Computed values

formula	symmetry	case	functional	remark	result	lab value
Cu2PdH2	I4/mmm	-	DFT-PBE	-	formation energy 0.04 eV per atom	-
Li3As (lithium arsenide)	Fm-3m	-	rSCAN	-	hole mass (harmonic mean over directions) 0.363 m_e	-
rock-salt yttrium monoselenide	Fm-3m	-2% biaxial strain in the (001) plane	PET-MAD-S 1.6 (machine-learned potential)	-	volume 23.1 Å³ per atom	unstrained YSe (Fm-3m): volume 23.19 Å³/atom (diffraction)
alpha-CsCl	Pm-3m	-	DFT-PBEsol	-	static dielectric constant 8.3	static permittivity 7.2 (table mostly at 300 K)
cubic boron phosphide	-	+1.12% shear strain between [110] and [001]	DFT-PBEsol	-	Poisson's ratio (Hill average) 0.135; longitudinal speed of sound in a polycrystal 11.35 km/s; transverse speed of sound in a polycrystal 7.372 km/s; elastic Debye temperature 1065 K	unstrained BP (F-43m): Poisson's ratio 0.19; unstrained BP (adamantine, F-43m): Debye temperature 975 K (single crystal)
half-Heusler HfNiSi	-	-	vdW-DF-cx	-	hole mass (harmonic mean over directions) 0.724 m_e; shear modulus (Hill average) 92.40 GPa; Young's modulus (Hill average) 233.7 GPa; elastic constant C11 288.0 GPa; elastic constant C12 104.1 GPa	-
ordered Ge0.5Si0.5C	P-6m2	-1% uniaxial strain along [1-100]	r²SCAN+D3(BJ)	-	volume 14.9 Å³ per atom	-
ZrNbMo2	Fm-3m	-	DFT-r2SCAN	-	resistivity at 300 K 12.9 μΩ cm	-
rock-salt niobium carbide	-	-	PET-OMat-S (machine-learned potential)	-	volume 11.4 Å³ per atom	volume 11.16 Å³/atom (diffraction)
WMoC	P3m1	-	DFT-r2SCAN	-	elastic Debye temperature 506.3 K	-
scandium copper silicide ScCu2Si2	I4/mmm	-	DFT-PBEsol	-	elastic constant C33 246.3 GPa; elastic constant C44 87.12 GPa; Poisson's ratio (Hill average) 0.270; longitudinal speed of sound in a polycrystal 6.591 km/s; transverse speed of sound in a polycrystal 3.700 km/s; elastic Debye temperature 505.2 K	-
CdO (cadmium oxide)	Fm-3m	-	LDA (VWN)	doubtful	density of states within about 0.2 eV of the Fermi level 0.046 states/eV per atom	-
intermetallic Hf2Li	I4/mmm	-	DFT-r2SCAN	-	formation energy 0.17 eV per atom	-
ordered In0.5Sc0.5N	P-4m2	-	DFT-HSE06	-	calculated band gap 2.38 eV	-
intermetallic Nb2Mo	P-3m1	-	DFT-PBEsol	-	resistivity at 300 K 7.6 μΩ cm	-
intermetallic Li7Mg	P-6m2	-	MEAM (force field)	-	volume 20.6 Å³ per atom	-